| crystal | symmetry | case | functional | result | experiment |
|---|---|---|---|---|---|
| hübnerite (MnWO₄) | - | (001) surface plane, 7.5 Å thick film | PW91 | theoretical band gap 0.68 eV | - |
| MgZn₃O₄ | R3m | - | HSEsol | theoretical smallest direct gap 2.681 eV | MgZn3O4 (alloy, P63mc): band gap 3.83 eV (film, optical absorption) |